Calculated properties

Formula, Space group, Case, Theory, Remark, Result, experiment
Rb2LiRhBr6, P-3m1, +2% uniaxial strain along [11-20], r2SCAN meta-GGA, -, E_strain 0.845 meV atom⁻¹; applied uniaxial stress (σ > 0 for tension) 0.432 GPa, -
MgGeO3 ilmenite, -, "+3% biaxial strain in the (10-10) plane, other dimensions held", ωB97X, -, calculated electronic band gap 10.50 eV, "unstrained MgGeO3 (Pbca): optical gap 5.68 eV (polycrystal, 295 K, diffuse reflectance)"
LuRhPtAu, Pmmm, -, PET-MAD-S 1.6 (machine-learned potential), -, modulus of rigidity (Hill average) 69.11 GPa; isotropic Young's modulus in the Voigt–Reuss–Hill (VRH) scheme 181.5 GPa; Poisson's ratio from the Hill-averaged bulk and shear moduli 0.313; longitudinal sound velocity vl (polycrystalline) 3.917 km s⁻¹; polycrystalline shear wave velocity 2.044 km s⁻¹; elastic Debye temperature θD 265.8 K, -
BaNi3Li2, P6/mmm, on the lattice of BaNi3Zn2, r2SCAN meta-GGA, -, net spin moment 0.00 Bohr magnetons per atom, -
LuNiF6, R-3, -, PBEsol+U, -, net spin moment 0.38 Bohr magnetons per atom, -
Nb4MoN5, Amm2, -, HSE06 hybrid DFT, -, average DOS within approximately ±0.2 eV of the Fermi level 0.227 states/eV per atom, -
Pd5Sn, R32, -, GGA-PBEsol, -, c33 291.8 GPa; c44 40.52 GPa; Poisson's ratio from the Hill-averaged bulk and shear moduli 0.374; longitudinal sound velocity vl (polycrystalline) 4.673 km s⁻¹; polycrystalline shear wave velocity 2.098 km s⁻¹; elastic Debye temperature θD 283.8 K, -
Ta4AlSi, I422, -, HSE06 hybrid DFT, -, lowest q = 0 optical phonon frequency ν_opt (minus sign if imaginary) 103.8 cm^-1, -
AgP3O6, P2/m, -, r2SCAN meta-GGA, -, lowest q = 0 optical phonon frequency ν_opt (minus sign if imaginary) -314.8 cm^-1, -
Cr2NiPtN, P4/mmm, -, r2SCAN+rVV10, doubtful: it includes the strain energy of another functional's geometry, mixing energy relative to Ni3PtN and Cr3PtN in the Pm-3m structure -170.7 meV atom⁻¹, -
CdZn2Se3, Imm2, -, HLE16, -, mean electronic dielectric constant ε∞ 5.145; directionally averaged long-wavelength refractive index 2.268, -
Sn2PbSiO8, C2/m, -, DFT-LDA, -, calculated direct band gap 0.476 eV, -
NbTi3C2, Pm, -, PET-OMat-S (machine-learned potential), -, formation energy from the elements -0.62 eV/atom, -
Sr2TeBr2, R-3m, +0.75% uniaxial strain along [0001], HSE06+D3, without LO-TO splitting, highest optical phonon frequency at Γ 160 cm^-1, -
1T-MnSe2, -, +1.5% biaxial strain in the (0001) plane, rVV10, -, volume 21.4 Å^3/atom, unstrained MnSe2 (Pa-3): volume 22.02 Å³/atom (diffraction)
RbTe, Pbam, -, DFT-LDA, -, calculated electronic band gap 0.78 eV, -